Calculated properties

According to r²SCAN, Zr2ZnN (Cmcm) has a volume per atom of 16 Å³/atom.
At the LDA level, CsCl-type HfRu shows a volume per atom of 16 Å³/atom. In the lab, it shows a volume of 16.90 Å³/atom (diffraction).
At the r²SCAN level, HfW2N (P4/nmm) shows a volume per atom of 14 Å³/atom.
At the PET-OMat-S (machine-learned potential) level, AlGaSSe2 (Imm2) (1 + 1 superlattice) shows a volume per atom of 28 Å³/atom.
At the r²SCAN level, β-RbCuC2 shows a volume per atom of 25 Å³/atom. Experiment gives it a volume of 24.47 Å³/atom (diffraction).
According to PET-OMAD-S (machine-learned potential), MoW (P4/nmm) ((2,2) superlattice) has a volume per atom of 16 Å³/atom.
At the r²SCAN level, SiGe3C (Imm2) shows a volume per atom of 17 Å³/atom.
According to LDA, SrSiO3 (Pm-3m) has a volume per atom of 10 Å³/atom. As measured, SrSiO3 (C2/c) has a volume of 14.87 Å³/atom (293 K, diffraction).
According to GGA-PBEsol, ZrTiGe4 (P2/c) ((2,2) superlattice) has a volume per atom of 17 Å³/atom.
According to TPSS, hcp indium metal has a volume per atom of 26 Å³/atom. Measurements on In (I4/mmm) find a volume of 25.49 Å³/atom (diffraction).
According to LDA, Ca2Rh2SiGeN2 (P21/m) ((2,2) superlattice) has a volume per atom of 15 Å³/atom.
At the GGA-PBEsol level, cubic perovskite lead metastannate (Pm-3m) shows a volume per atom of 14 Å³/atom. In the lab, PbSnO3 (Fd-3m) shows a volume of 15.39 Å³/atom (diffraction).
According to HSE, Be4IrAl (F-43m) has a volume per atom of 9 Å³/atom.
At the r²SCAN level, Rb2Zn2AsP (P-6m2) ((1,1) superlattice) shows a volume per atom of 27 Å³/atom.
According to GGA-PBEsol, PdPtSe4 (Pca21) ((2,2) superlattice) has a volume per atom of 19 Å³/atom.
According to r²SCAN, MgCoPtIn (P4/mmm) ((2,2) superlattice) has a volume per atom of 15 Å³/atom.
At the LDA level, BaMg2Sb2 (I4/mmm) shows a volume per atom of 29 Å³/atom. In experiments on BaMg2Sb2 (P-3m1), the volume is 31.92 Å³/atom (diffraction).
According to MACE-MPA-0 (machine-learned potential), NiIrGe2 (Pmc21) ((1,1) superlattice) has a volume per atom of 15 Å³/atom.
At the HISS level, In2BrCl (P4/mmm) ((1,1) superlattice) shows a volume per atom of 35 Å³/atom.
According to PET-OMat-S (machine-learned potential), MgZrCo2Ni2 (Imm2) (1 + 1 superlattice) has a volume per atom of 13 Å³/atom.
At the rev-vdW-DF2 level, HfZrSn2S8 (P21/m) ((2,2) superlattice) shows a volume per atom of 23 Å³/atom.
According to GGA-PBEsol, Mg3Cd3S2Te4 (Cm) has a volume per atom of 30 Å³/atom.
According to PET-OMat-S (machine-learned potential), Zr2Fe7 (C2/m) has a volume per atom of 14 Å³/atom.
At the PET-OMAD-S (machine-learned potential) level, La2AgAuIn6 (P4mm) (2 + 2 superlattice) shows a volume per atom of 25 Å³/atom.